| Compound | Symmetry | System | Method | Remark | Result | experiment |
|---|---|---|---|---|---|---|
| CdSnAsSb | R3m | - | PET-OMat-S (machine-learned potential) | - | frequency of the lowest Γ-point optical mode (negative values denote imaginary frequencies) 34.02 1/cm | - |
| InGa3P3Sb | #160 | - | GFN1-xTB (tight binding) | - | elastic stiffness constant C44 26.86 GPa; Poisson's ratio (Voigt–Reuss–Hill average) 0.318; empirical-model Hv 4.228 GPa; polycrystalline P-wave velocity 4.785 km s⁻¹; transverse wave speed cT in a polycrystalline solid 2.471 km s⁻¹; Debye temperature ΘD from the average sound velocity 284.1 K | - |
| Sr2CdBi2 | #36 | in the Sr2MgBi2 lattice | TASK | - | calculated minimum direct energy gap 0.930 eV | - |
| ZnCu4S4Te | I-4 | - | r²SCAN | - | frequency of the lowest Γ-point optical mode (negative values denote imaginary frequencies) 70.02 1/cm | - |
| cubic VFeSb | - | +1.5% strain applied along the [001] axis | r²SCAN | - | energy difference ΔE with respect to the unstrained lattice 2.763 meV per atom; σ (uniaxial, tension positive) 3.719 GPa | - |
| KAlSbH | R3m | - | PBEsol on HSE06 bands with spin–orbit coupling | - | directionally averaged electron mobility at room temperature 51.50 cm²/(V s); electron mobility perpendicular to the c axis at room temperature 70.33 cm²/(V s); c-axis electron mobility at room temperature 13.85 cm²/(V s); directionally averaged hole mobility at room temperature 85.86 cm²/(V s); in-plane (ab) hole mobility at room temperature 128.8 cm²/(V s); hole mobility parallel to c at room temperature 0.016 cm²/(V s) | - |
| HfZrTiTe6 | #156 | - | HSE06+D3(BJ) | - | density of electronic states g(E) within roughly 0.2 eV on either side of the Fermi level 0.254 states/eV per atom | - |
| NiSnF6 | #148 | - | HSE | - | volume per atom 14 Å³ per atom | volume = 13.18 Å³/atom (diffraction) |
| In7PAs6 | R3m | -1% uniaxial strain along [11-20] | HISS | - | calculated minimum direct energy gap 0.896 eV; energy difference ΔE with respect to the unstrained lattice 0.798 meV per atom; σ (uniaxial, tension positive) -0.939 GPa | - |
| Ba2Cd4P2SbAs | #107 | in the Ba2Ca4P2SbAs lattice | r²SCAN | - | average nearest-neighbor distance 2.926 Å; average distance from the Cd site to its 2 nearest neighbors 2.733 Å | - |
| Sr2Mg2SiGe | #99 | uniaxial strain ∥ [110]: -2.25%, transverse dimensions constant | PET-OMAD-S (machine-learned potential) | - | energy difference ΔE with respect to the unstrained lattice 3.602 meV per atom; σ (uniaxial, tension positive) -2.111 GPa | - |
| Hf4GaPb | I422 | - | r²SCAN | - | E_f -0.3 eV per atom | - |
| ordered In0.2Al0.8P | #44 | +6.75% shear, axes [100] and [001] | TASK | - | calculated minimum direct energy gap 2.284 eV | - |
| Zr5Mo2 | #139 | - | HSE | without LO-TO splitting | ω_max(Γ) 217 1/cm | - |
| alpha-boron | - | (0001) biaxial strain, ε = +2.4% | r2SCAN+D4 | without LO-TO splitting | ω_max(Γ) 1170 1/cm | - |
| FePt2In | P4/mmm | - | optB88-vdW | not the ground state | net magnetization 0.8 Bohr magnetons per atom | - |
| Sc2BiSe | #166 | in the In2BiSe lattice | HSE | without LO-TO splitting | ω_max(Γ) 159 1/cm | - |
| GaB2P3 | P3m1 | +0.8% biaxial strain in the (0001) plane | TM | - | volume per atom 14 Å³ per atom | - |
| FeCo2Pt | #123 | - | GGA-PBEsol | - | net magnetization 1.6 Bohr magnetons per atom | - |
| ordered Sn0.5Ge0.5O2 | #119 | (001) biaxial strain, ε = +1% | HSE | - | calculated minimum direct energy gap 3.723 eV | - |
| M'-yttrium tantalate | - | (100) biaxial strain, ε = +1% | r²SCAN | - | frequency of the lowest Γ-point optical mode (negative values denote imaginary frequencies) 111.6 1/cm; relative permittivity εr (electronic contribution, averaged over directions) 4.279; mean long-wavelength refractive index 2.069 | - |
| BaCaBi2O4I2 | #38 | - | GGA-PBEsol | without LO-TO splitting | ω_max(Γ) 520 1/cm | - |
| Mg4HgSSe4 | #160 | - | PET-OMat-S (machine-learned potential) | without LO-TO splitting | ω_max(Γ) 348 1/cm | - |
| PtPd2Ga | #123 | - | GGA-PBEsol | - | density of electronic states g(E) within roughly 0.2 eV on either side of the Fermi level 0.863 states/eV per atom; average band velocity magnitude at EF 3.349 10⁵ m/s; Voigt–Reuss–Hill shear modulus 64.47 GPa; VRH Young's modulus 175.4 GPa; elastic stiffness constant C11 259.8 GPa; elastic stiffness constant C12 180.7 GPa | - |